Calculated properties

Q: What does SevenNet-0 (machine-learned potential) give for TiSiO4 (R3m)?
A: The volume is 20.6 Å³ per atom.

Task: estimate the PET-OMat-S (machine-learned potential) result for PdFePt2Ni4 (Pmmm).
Answer: energy of formation -0.12 eV per atom

Task: estimate the r2SCAN meta-GGA result for CdSnN2 (P3m1) (at 3 gigapascals).
Answer: volume 15.5 Å³ per atom

Task: estimate the DFT-LDA result for Co3IrSi8 (Cmmm) (at 4 GPa).
Answer: theoretical band gap 0.00 eV

Q: What does MACE-MPA-0 (machine-learned potential) give for L10 PdZn (P4/mmm) (+2% uniaxial strain parallel to [100]) (remark: without LO-TO splitting)?
A: The top optical phonon is 173 cm⁻¹.

Task: estimate the DFT-LDA result for TaReS3Te (P3m1).
Answer: density of states within about 0.2 eV of the Fermi level 0.737 states/eV per atom

Q: What does DFT (PBEsol) give for Na3In (Fm-3m) (remark: without LO-TO splitting)?
A: The top optical phonon is 149 cm⁻¹.

Q: What does r2SCAN meta-GGA give for CrSbO4 (Cmcm) (remark: not the ground state)?
A: The density is 5.389 g/cm³, the mean distance to the nearest neighbour is 1.903 Å, the lattice constant a is 5.482 Å, the lattice constant b is 8.810 Å, the lattice constant c is 6.067 Å and the mean distance from the Sb site to its 4 nearest neighbours is 1.903 Å.

Q: What does HSE06@PBE give for WMoO6 (Pmm2) (ε_biax = +2% in the (010) plane)?
A: The theoretical band gap is 1.82 eV.

Task: estimate the DFT (PBEsol) result for TiTaGe2 (Pmm2) (ε_biax = +1% in the (100) plane).
Answer: lattice constant a 2.925 Å, lattice constant b 4.257 Å, lattice constant c 5.211 Å, density 9.574 g/cm³, mean distance to the nearest neighbour 2.725 Å and shortest distance from Ge to its first shell of neighbours 2.719 Å

Q: What does r2SCAN meta-GGA give for PbZnTe2 (R-3m)?
A: The volume is 28.8 Å³ per atom.

Q: What does rSCAN give for Sc3LaC (Pm-3m)?
A: The energy of formation is -0.11 eV per atom.

Task: estimate the SevenNet-l3i5 (machine-learned potential) result for Ce2RuAlO6 (P4/mmm).
Answer: volume 11.7 Å³ per atom

Task: estimate the DFT (PBEsol) result for Cd6S5Se (P3m1).
Answer: energy of formation -0.61 eV per atom

Task: estimate the PET-MAD-S 1.6 (machine-learned potential) result for RbPbIClBr (Pmmm).
Answer: volume 42.4 Å³ per atom

Task: estimate the DFT (PBE) result for ilmenite NiTiO3 (R-3) (remark: doubtful).
Answer: hole mass (harmonic mean over directions) 1.643 m_e

Task: estimate the TPSS result for Li5PS4Cl2 (Amm2) (+1.5% uniaxial strain along [010], other dimensions held).
Answer: mean electron mass 1.24 electron masses

Q: What does DFT (PBEsol) give for AuInAs2 (P4/mmm)?
A: The density of states within about 0.2 eV of the Fermi level is 0.463 states/eV per atom and the mean Fermi velocity is 8.942 10⁵ m/s.

Q: What does PBE+D3(BJ) give for Nb2S2TeSe (R3m) (ε_biax = -1.5% in the (0001) plane)?
A: The density of states within about 0.4 eV of the Fermi level is 0.783 states/eV per atom and the mean in-plane stress, positive in tension is -3.291 GPa.

Task: estimate the DFT-LDA result for InTe (R3m).
Answer: volume 33.2 Å³ per atom
As measured, InTe (Fm-3m) has a volume of 29.22 Å³/atom (diffraction).

Task: estimate the HSE06 hybrid DFT result for Pb2ScTaO6 (Pmm2) (on the lattice of Ba2ScTaO6).
Answer: theoretical band gap 3.46 eV

Task: estimate the DFT-LDA result for GeIn2STe3 (R3m).
Answer: lowest optical phonon at the zone centre (negative if imaginary) 34.55 cm⁻¹

Q: What does DFT (PBEsol) give for tetragonal GeO2?
A: The lowest optical phonon at the zone centre (negative if imaginary) is 142.0 cm⁻¹.

Q: What does PBE+D3(BJ) give for SnGeSi6O16 (C2) (+2% biaxial strain parallel to (010), zero out-of-plane strain)?
A: The mean electron mass is 0.81 electron masses.